First-principles data

GaSiSr [Pmma], (1+1) SL / PBEsol / volume: 23.3 Å³/atom
ordered Sc0.5Al0.5BN2 [P3m1], (3+3) SL / PBEsol / electron effective mass m*: 1.29 m_e
WSeTe, sheet, two layers, parallel, Te over Se / HSE06 (remark: doubtful) / EA: 4.39 eV
Ga3P2As [Cm] / PBEsol+D3(BJ) / electron effective mass m*: 0.16 m_e
Cu3Se2 [P4mm] / PBEsol / density: 7.143 g/cm^3 / average nearest-neighbour interatomic distance: 2.427 Å / lattice parameter a: 3.780 Å / lattice parameter c: 5.670 Å / Se–neighbour distance averaged over the 5 closest atoms: 2.487 Å [lab value: Cu3Se2 (umangite, tetragonal, P-421m): density 6.604 g/cm³ (298 K, natural mineral)]
Mn3Sn [P63/mmc] / r²SCAN / density of states within about 0.4 eV of the Fermi energy: 0.827 states/eV per atom / spin polarization around the Fermi energy: -30.89 % / largest local magnetic moment (spin contribution): 3.106 μB [lab value: ordered moment 3 μB (hexagonal, AB-stacked breathing kagome, for Mn, neutron diffraction)]
cubic O3SrTi [Pm-3m] / PBE (remark: doubtful) / hole conductivity effective mass (directional harmonic mean): 1.156 m_e
OTl2, ultrathin sheet / PBEsol+D3(BJ) / formation energy: -0.41 eV per atom
GaNiSb2Zn2 [P-4m2], (2+2) SL / LDA (remark: doubtful: it includes the strain energy of another functional's geometry) / formation energy: 0.01 eV per atom
ScVGe2 [Pmn21] / WC / formation energy: -0.50 eV per atom
AuSnY [P63mc] / r²SCAN (remark: doubtful) / density of states within about 0.4 eV of the Fermi energy: 0.135 states/eV per atom
h-NSc / PBEsol / density: 3.729 g/cm^3 / average nearest-neighbour interatomic distance: 2.131 Å / lattice parameter a: 3.691 Å / lattice parameter c: 4.452 Å / Sc–neighbour distance averaged over the 4 closest atoms: 2.155 Å [lab value: NSc (B1, Fm-3m): density 4.21 g/cm³]
CTaTi [Cmmm] / PET-OMat-S (machine-learned potential) / highest phonon frequency at q = 0 for the cell used in the calculation: 726.9 cm⁻¹
F4SrZn [P4/mmm] / SevenNet-l3i5 (machine-learned potential) / volume: 13.8 Å³/atom [lab value: F4SrZn (I41/a): volume 14.42 Å³/atom (diffraction)]
TiWCo4Al2 [P4/mmm], 1 + 1 superlattice / PBE / net magnetization: 0.48 Bohr magnetons per atom
ordered TaAs0.5P0.5 [Imm2] / PBE / volume: 16.8 Å³/atom
NiBr2, sheet, two layers, turned 180°, Br over a deeper Br / PBE+D3(BJ) / lattice parameter a: 3.639 Å / average nearest-neighbour interatomic distance: 2.530 Å / thickness between the outermost atoms: 8.880 Å / interlayer separation d (center to center): 6.056 Å
CaCdCl2H2O2 [P3m1], (1+1) SL / r²SCAN / electron effective mass m*: 0.47 m_e
ordered In0.5Ga0.5Se, ultrathin sheet, 2L, θ = 180°, Se atop Ga / PBE+D3(BJ) (remark: doubtful) / ionisation energy: 5.37 eV
IrMo6Pt [Pm-3], (1+1) SL / PBE / density of states within about 0.4 eV of the Fermi energy: 1.119 states/eV per atom
Ir4Pd3Au3 [Pmmm], 1 + 1 superlattice / PBEsol / density of states within about 0.4 eV of the Fermi energy: 1.285 states/eV per atom
SnSe2, sheet, two layers, parallel, Se over Sn / PBE+D3(BJ) / EA: 5.45 eV
Al2SeS, sheet, two layers, parallel, Se over Al / PBE+D3(BJ) (remark: doubtful) / ionisation energy: 5.82 eV
HgGeSe2, sheet, two layers, turned 180°, Se over Hg / r²SCAN / density of states within about 0.2 eV of the Fermi energy: 0.150 states/eV per atom